Computed values

Ba16AgCu15O24 (Cm)
functional: r2SCANh
heat of formation: -1.84 eV/atom

LaTa2Ge2 (I4/mmm)
functional: r²SCAN
heat of formation: -0.60 eV/atom

ReFeSi (Pm)
functional: r²SCAN
heat of formation: -0.05 eV/atom

Li4BaMg2 (Cmmm)
functional: r2SCAN+rVV10
heat of formation: 0.03 eV/atom

BaSrCaSeO6 (F-43m)
functional: r²SCAN
heat of formation: -2.38 eV/atom

In31CrTe16S32 (Cm)
functional: r2SCAN+rVV10
heat of formation: -0.61 eV/atom

Bi3Nb12SbO36 (Cm)
functional: r2SCANh
heat of formation: -2.60 eV/atom

MoTeSe (Pnma)
functional: rev-vdW-DF2
heat of formation: -0.45 eV/atom

CdIn2SnAs4 (I-4)
functional: r2SCAN+rVV10
heat of formation: -0.26 eV/atom

CaAsI (P2_1/m)
functional: r²SCAN
heat of formation: -1.35 eV/atom

Th2SiI2 (P-3m1)
functional: vdW-DF3-opt2
heat of formation: -1.03 eV/atom

LiGaMo2O8 (P-1)
functional: r²SCAN
heat of formation: -2.15 eV/atom

ZnTiNb2O8 (C2/c)
functional: r2SCAN+rVV10
heat of formation: -2.88 eV/atom

Sn2Nb2O7 (Cmc2_1)
functional: HSE06
heat of formation: -2.13 eV/atom

SrLa2Cu6 (P6/mmm)
functional: r²SCAN
heat of formation: -0.14 eV/atom

Nb5Si4 (P4_12_12)
functional: r²SCAN
heat of formation: -0.65 eV/atom

NiTi6N4 (Cmcm)
functional: r²SCAN
heat of formation: -1.57 eV/atom

Ba2Ag3In2 (Cmcm)
functional: r²SCAN
heat of formation: -0.36 eV/atom

CuCd2GaSe4 (I-4)
functional: r2SCAN+rVV10
heat of formation: -0.63 eV/atom

BiTh3Te2 (P4/mmm)
functional: r2SCAN+rVV10
heat of formation: -1.09 eV/atom

Hf3CuO (Cmcm)
functional: r2SCAN+rVV10
heat of formation: -1.24 eV/atom

MgCu5Ga7 (Imm2)
functional: r²SCAN
heat of formation: -0.08 eV/atom

YbAgGe (P-62m)
functional: GGA-PBEsol
heat of formation: -0.56 eV/atom

ZnWO4 (C2/m)
functional: r²SCAN
heat of formation: -2.08 eV/atom
lab value: ZnWO4 (P2/c): formation enthalpy -293 kcal/mol (298 K)

HfSiO4 (I41/amd)
functional: SCAN
heat of formation: -3.44 eV/atom
lab value: formation enthalpy -3.542 eV/atom (powder, 298 K, drop solution calorimetry)

KCu2TaSe4 (Ama2)
functional: r²SCAN
heat of formation: -0.86 eV/atom

BaCoO2 (Cmcm)
functional: r²SCAN
heat of formation: -2.05 eV/atom

GaAl35As18P18 (Pm)
functional: r2SCANh
heat of formation: -0.70 eV/atom

Sr23ScSn4O32 (Cmmm)
functional: r2SCANh
heat of formation: -2.78 eV/atom

Cu2In2SeS3 (C2)
functional: r²SCAN
heat of formation: -0.62 eV/atom

CsIn5S8 (C2/m)
functional: r2SCAN+rVV10
heat of formation: -0.92 eV/atom

Hf18SiC12O5 (Cm), spin polarisation off
functional: r²SCAN
heat of formation: -1.52 eV/atom